DFT results

We ran r²SCAN+D4 on Sr(N3)2 (strontium diazide) (Fddd) and found that its static relative permittivity is 6.2. When it is measured, the static permittivity is 8.3.
We ran HSE on BiCdO2Cl (P2_1/m) and found that its length of lattice vector a is 6.246 angstrom, its unit-cell parameter b is 4.173 angstrom, its c-axis length is 7.584 angstrom and its ∠(a, c) is 97.94 °. Measurements on BiCdO2Cl (P21/m) find a = 7.588, b = 4.14, c = 6.059 Å (293 K, powder X-ray diffraction, on the paper's own axes).
When Sr2YNbO6 (strontium yttrium niobate) (P2_1/c) is calculated with HSEsol (remark: of the electrons alone, at long wavelengths), the index of refraction is 2.01 and the refractive index anisotropy (Δn) is 0.00976.
When H4B2O4 (tetrahydroxydiborane) (P2_1/c) is calculated with r²SCAN, the length of lattice vector a is 7.385 angstrom, the c-axis length is 7.059 angstrom and the ∠(a, c) is 116.22 °.
When KIO4 (I41/a) is calculated with HSE, the ε∞ is 2.45.
When normal spinel magnesium aluminium oxide is calculated with GGA-PBEsol, the rigidity modulus μ of the isotropic aggregate is 98.0 GPa, the isotropic Young's modulus is 251 GPa, the isotropic transverse contraction ratio is 0.280, the elastic modulus C11 is 265 GPa, the elastic modulus C12 is 152 GPa and the elastic modulus C13 is 152 GPa. When MgAl2O4 (Fd-3m) is measured, the shear modulus is 107.2 GPa (spinel, single crystal, 298 K, Hill average from single-crystal elastic constants, ultrasonic pulse), the Young's modulus is 240 GPa (spinel, ceramic, sintered, 3-10% porosity), the Poisson's ratio is 0.26 (spinel, ceramic, Raytran spinel), the C11 is 283 GPa (single crystal, 295 K, Brillouin scattering) and the C12 is 153.72 GPa (spinel, single crystal, 298 K).
When parascandolaite (potassium trifluoromagnesate) is calculated with GGA-PBE (remark: the highest polar mode's), the TO(Γ) frequency is 420 1/cm.
When dolerophanite (copper(II) oxysulfate) is calculated with rVV10, the length of lattice vector a is 9.421 angstrom, the unit-cell parameter b is 6.407 angstrom, the c-axis length is 7.691 angstrom and the ∠(a, c) is 122.01 °. Experiment gives it a = 9.37, b = 6.319, c = 7.639 Å (on the paper's own axes).
We ran DFT-LDA on rutile-type nickelous fluoride (remark: in its own antiferromagnetic order) and found that its net magnetic moment μ is 0.00 μ_B/atom.
We ran HSE on alpha-dicobalt silicide and found that its average volume per atom is 11.1 A^3/atom. Experimentally, Co2Si (Pnma) has a volume of 10.89 Å³/atom (diffraction).
When EuF2 (Fm-3m) is calculated with GGA-PBEsol, the TO(Γ) frequency is 175 1/cm. As measured, EuF2 (Fm-3m) has a zone-centre TO phonon of 203 cm⁻¹ (fluorite, 80 K).
When yttrium hypocarbide electride is calculated with r²SCAN, the cohesive energy is 5.71 eV per atom.
We ran MS2 on Pb (Fm-3m) and found that its rigidity modulus μ of the isotropic aggregate is 13.0 GPa, its isotropic Young's modulus is 36.0 GPa, its isotropic transverse contraction ratio is 0.380, its elastic modulus C11 is 58.6 GPa, its elastic modulus C12 is 45.5 GPa and its elastic modulus C13 is 45.5 GPa. Measurements on it find a shear modulus of 5.59 GPa (fcc), a Young's modulus of 16 GPa (fcc, 298 K), a Poisson's ratio of 0.44 (fcc, 298 K), a C11 of 46.6 GPa (fcc) and a C12 of 42.3 GPa (fcc, 298 K).
We ran PBE0 on Li2Mo2O5(SeO3)2 (Pmn2_1) and found that its length of lattice vector a is 8.297 angstrom, its unit-cell parameter b is 16.780 angstrom and its c-axis length is 19.391 angstrom.
We ran GGA-PBE on wurtzite InN (P63mc) and found that its longitudinal sound velocity is 5.38 km s⁻¹, its shear-wave speed is 2.83 km s⁻¹ and its ΘD is 373 K. When InN (P63mc) is measured, the Debye temperature is 660 K (calorimetric, fit over narrow temperature range, heat capacity Debye fit).
When bct indium metal is calculated with revTPSS, the length of lattice vector a is 3.171 angstrom and the c-axis length is 4.994 angstrom. As measured, it has a = 3.25, c = 4.95 Å (tetragonal, 298 K).